When monoclinic hafnium germanate in C2, no. 5 is calculated with r²SCAN, the electron self-trapping energy is 1.19 eV, the energy of the self-trapped electron level below the conduction band edge is 2.61 eV and the small electron polaron binding energy on a metal or metalloid site is 1.19 eV.
When orthorhombic KPtSn in Pnma, no. 62 is calculated with r²SCAN, the calculated density is 8.00 g/cm³, the decomposition energy (negative if stable) is 77 meV/atom, the cohesive energy per atom is 3.69 eV/atom and the total density of states (TDOS) at EF is 0.53 per eV per atom.
When a dilute As solute in orthorhombic TiMnSi₂ in Pbam, no. 55 is calculated with r²SCAN, the dissolution energy of arsenic is -0.34 eV, the As solution enthalpy at saturation is 0.43 eV, the change in supercell volume due to one As atom is 2.4 Å3 and the ΔH_sol(saturation) − ΔH_sol(elemental reference) is 0.77 eV.
We ran HSE on triclinic NaMnW₂O₈ in P-1, no. 2 and found that its computed min. direct gap is 3.30 eV.
When monoclinic BaV(PO₄)₂ in C2/m, no. 12 (element: Li) is calculated with r2SCAN+U, the average binding energy of interstitial Li is 2.99 eV, the average lithium insertion voltage is 2.99 V, the volumetric strain ΔV/V0 due to filling with Li is -0.6 % and the energy above competing phases after full Li insertion is -3 meV/atom.
We ran r²SCAN on GeTa16Mo8Se47 in Cm and found that its enthalpy of formation is -0.84 eV/atom.
We ran r2SCAN+rVV10 on a (0001) slab of trigonal potassium tellurate(IV) in P-3, no. 147 and found that its surface energy γ is 0.35 J/m².
We ran HSE on triclinic AgGaSi₃H₂Cl₃ in P-1, no. 2 (carriers: holes) and found that its mh* in the lightest direction (HSE06) is 0.31 m0, its assured hole density-of-states effective mass (HSE06) is 1.32 m0, its p-type Fermi surface complexity factor calculated with the HSE06 hybrid functional is 3.8, its assured hole complexity factor calculated with the HSE06 hybrid functional is 3.8 and its smallest HSE06-calculated vertical energy distance from the hole band to the next band near the VB edge is 0.04 eV.
When orthorhombic GdCo₂AsN(112) surface in Cmcm, no. 63 is calculated with r²SCAN, the non-dissociative NH₃ adsorption energy with the r2SCAN functional is -0.94 eV.
When Si3Te2O12 in R-3 is calculated with HSE, the volume is 13.3 A^3/atom.
When monoclinic InNHCl(001) surface in Pm, no. 6 is calculated with r2SCAN+rVV10, the depth of the valence band maximum below the vacuum level in semilocal DFT is 7.60 eV and the electron affinity Eea calculated with a semilocal XC functional is 7.08 eV.
We ran r2SCAN+rVV10, quasi-harmonic to first order on orthorhombic Cs₄In₃AlSi₂P₈ in P2₁2₁2, no. 18 and found that its αV/3 at room temperature (r2SCAN) is 14.9 ppm/°C, its r²SCAN mean coefficient of linear thermal expansion (CLTE) between 300 and 1000 K is 15.5 ppm/°C, its r2SCAN Grüneisen parameter γ at room temperature is 1.05 and its αV BT (300 K, r²SCAN) is 1.41 MPa/K.
We ran the study of a defect in HSE06 (with r2SCAN's lattice and size correction) on a Zr_La center in tetragonal lanthanum orthotantalate in I4₁/a, no. 88 and found that its dopant donor level below the CBM (HSE06) is 1.48 eV, its EA − E_VBM of the defect (HSE06) is 5.76 eV and its deepest defect transition level measured from the nearer of the VBM and CBM (HSE06) is 1.48 eV.
When delafossite copper scandium oxide in R-3m, no. 166 is calculated with r²SCAN, the bulk modulus K is 150 GPa.
When tetragonal Fe₂Sb(001) surface in P4/nmm, no. 129 (slab: large) is calculated with BEEF-vdW, on RPBE's structures, the H adsorption energy (BEEF-vdW) is 0.46 eV, the Cl adsorption energy (BEEF-vdW) is -0.84 eV and the BEEF-vdW adsorption energy of H relative to that of Cl is 1.30 eV.
When CuBS2 (I-42d) is measured, the optical gap is 3.61 eV (at an unstated temperature, by diffuse reflectance, on a powder). When CuBS2 in P21/c is calculated with r2SCAN+rVV10, the computed energy band gap is 0.88 eV.